Computed values

DFT-PBE gives Al2GaN2P [#4] (uniaxial strain ε = +3% along [100]) a lattice parameter along the a axis of 6.031 Å, a cell length b of 5.439 Å, a cell parameter along the c axis of 5.864 Å, a ρ of 3.655 g/cc, a nearest-neighbor distance averaged over all atoms of 2.017 Å and a d_min(P–first shell) of 2.354 Å.
PET-MAD-S 1.6 (machine-learned potential) gives cubic perovskite F3RbZn a frequency of the lowest Γ-point optical mode (negative values denote imaginary frequencies) of 124.6 cm-1.
In experiments on unstrained ClNa (Fm-3m), the Poisson's ratio is 0.26 (single crystal, 300 K, isotropic average of handbook single-crystal elastic constants) and the Debye temperature is 321 K (from elastic constants). In experiments on unstrained ClNa (halite, Fm-3m), the longitudinal speed of sound is 4.6 km/s and the transverse speed of sound is 2.63 km/s (isotropic polycrystalline average). revPBE gives ClNa (with the lattice vectors of AgCl) a VRH Poisson's ratio of 0.259, a speed of sound (longitudinal, polycrystalline) of 4.632 km/s, a vt (polycrystal) of 2.641 km/s and a ΘD (elastic) of 305.8 K.
r²SCAN+D3(BJ) predicts that In2TeSe [R3m] (at 4 GPa) has a lattice parameter along the a axis of 4.054 Å, a cell parameter along the c axis of 24.57 Å, a ρ of 6.212 g/cc, a nearest-neighbor distance averaged over all atoms of 2.691 Å, a d_min(Se–first shell) of 2.637 Å and a distance from selenium to the furthest atom in its first coordination sphere of 2.637 Å.
rev-vdW-DF2 predicts that Au2Ge2Te5 [#164] (uniaxially strained by -2.4% along [1-100], zero transverse strain) has a nearest-neighbor distance averaged over all atoms of 2.849 Å, a d_min(Te–first shell) of 2.796 Å and a distance from tellurium to the furthest atom in its first coordination sphere of 3.183 Å.
CHGNet 0.3.0 (machine-learned potential) predicts that C2GaSn [#166] (external pressure of 7.5 GPa) has a cell volume per atom of 11.7 A^3/atom.
DFT-PBE gives N4Nb2TiZr [#12] a N(E) within ~0.2 eV of EF of 0.345 states/eV per atom.
DFT-r2SCAN predicts that Co3Mn2Ni3 [#115] has a N(E) within ~0.2 eV of EF of 0.752 states/eV per atom, a spin polarization around the Fermi energy of -42.66 % and a largest single-site spin moment (m_max) of 3.468 μ_B.
LAK gives HfW2VO8 [P-4m2] a magnetization M of 0.14 μ_B/atom.
DFT-r2SCAN gives HfN3Zr2 [#164] (uniaxial strain ε = +0.5% along [11-20]) a N(E) within ~0.4 eV of EF of 0.250 states/eV per atom, an energy difference ΔE with respect to the unstrained lattice of 0.417 meV atom⁻¹ and a uniaxial tensile stress (negative in compression) of 2.292 GPa.
GFN1-xTB (tight binding) gives SiC3 [Imm2] (+2% uniaxial strain along [100]) a harmonic mean of the directional hole effective masses of 1.050 m₀, an energy difference ΔE with respect to the unstrained lattice of 5.180 meV atom⁻¹ and a uniaxial tensile stress (negative in compression) of 9.806 GPa.
DFT-PBEsol gives BaSrMn2O6 [P4/mmm] (remark: not the ground state) a formation enthalpy of -2.29 eV per atom.
optB88-vdW predicts that SrCaHf2O6 [I-42m] has a conduction-band effective mass of 0.86 m₀.
DFT-PBE gives Cd4SeTe3 [P3m1] a harmonic mean of the directional hole effective masses of 0.161 m₀.
MACE-MPA-0 (machine-learned potential) gives WMo2GeSi5 [Cm] (remark: without LO-TO splitting) a highest-frequency Γ mode without LO–TO splitting of 383 cm-1.
RPBE predicts that ReS8V3 [#187] (external pressure of 1.5 GPa) has a N(E) within ~0.4 eV of EF of 0.548 states/eV per atom, a spin polarization around the Fermi energy of -11.12 % and a largest single-site spin moment (m_max) of 0.877 μ_B.
In experiments on WS2 (P63/mmc), the highest zone-centre phonon is 438.3 cm⁻¹ (powder, 300 K, infrared reflectance). r²SCAN+rVV10 gives 2H-WS2 [P63/mmc] (remark: without LO-TO splitting) a highest-frequency Γ mode without LO–TO splitting of 442 cm-1.
DFT-PBEsol predicts that CuN2SnTl [#115] has a N(E) within ~0.2 eV of EF of 0.247 states/eV per atom.
GFN1-xTB (tight binding) gives Ga3AlIn2N6 [P31m] a cell volume per atom of 14.1 A^3/atom.
PET-OMat-S (machine-learned potential) predicts that GaIn3 [#225] has a cell volume per atom of 25.7 A^3/atom.
HSEsol predicts that Mo3S3Te5W [#8] (strained +3.6% in shear between [010] and [001]) has a theoretical electronic band gap of 0.90 eV.
EAM (force field) predicts that TaW2 [#69] (ε_biax = +1.2% in the (001) plane) (remark: without LO-TO splitting) has a highest-frequency Γ mode without LO–TO splitting of 200 cm-1.
DFT-PBE predicts that a 2D sheet of Bi2Se3 has an electron affinity χ of 5.11 eV.
PBE+U predicts that Co2FN [#160] has a Fermi-surface average of vF of 3.204 10⁵ m/s and a largest single-site spin moment (m_max) of 2.081 μ_B.
rev-vdW-DF2 gives S5Se3SnTaW2 [#156] (ε_biax = +1.6% in the (0001) plane) (remark: doubtful: it includes the strain energy of another functional's geometry) an energy difference ΔE with respect to the unstrained lattice of 2.291 meV atom⁻¹.
PET-OMAD-S (machine-learned potential) gives rocksalt NZr (uniaxially strained by +2.25% along [001], zero transverse strain) an energy difference ΔE with respect to the unstrained lattice of 8.881 meV atom⁻¹ and a uniaxial tensile stress (negative in compression) of 10.29 GPa.
PBE+D3(BJ) gives SbPN2Cl4 [Cm] (remark: doubtful) a harmonic mean of the directional hole effective masses of 4.211 m₀.
When N4Zr3 (I-43d) is measured, the volume is 10.94 Å³/atom (diffraction). PET-OMat-S (machine-learned potential) gives spinel N4Zr3 a cell volume per atom of 13.7 A^3/atom.
In experiments on Na5NiO2S (P4/mmm), the volume is 18.99 Å³/atom (diffraction). MACE-MPA-0 (machine-learned potential) predicts that Na5NiO2S [#123] has a cell volume per atom of 19.8 A^3/atom.
PBE+D3(BJ) predicts that PdS2 [#61] (uniaxial strain ε = -1% along [001]) (remark: doubtful: the k-mesh, or the interpolation on it, may be too coarse) has a nearest-neighbor distance averaged over all atoms of 2.170 Å, a d_min(S–first shell) of 2.084 Å and a mean transverse normal strain of 0.152 %.
LAK predicts that Ba3HfO9Pb2 [#123] has a N(E) within ~0.4 eV of EF of 0.049 states/eV per atom.
rev-vdW-DF2 predicts that O4Pb3Sn [#107] has a cell volume per atom of 19.8 A^3/atom.